Simulation summary

formula; space group; functional; result; experiment
half-Heusler MnNiSb; F-43m; DFT-LDA; "spin magnetic moment of Mn 3.42 μ_B; spin magnetic moment of Ni 0.36 μ_B"; ordered moment = 3.85 μB (for Mn, XMCD sum rules), ordered moment = 0.19 μB (for Ni, at 15 K, by polarised neutron scattering)
pyrite-type manganese disulfide; -; BLYP; spin magnetic moment of Mn 4.09 μ_B; ordered moment = 5 μB (pyrite, for Mn)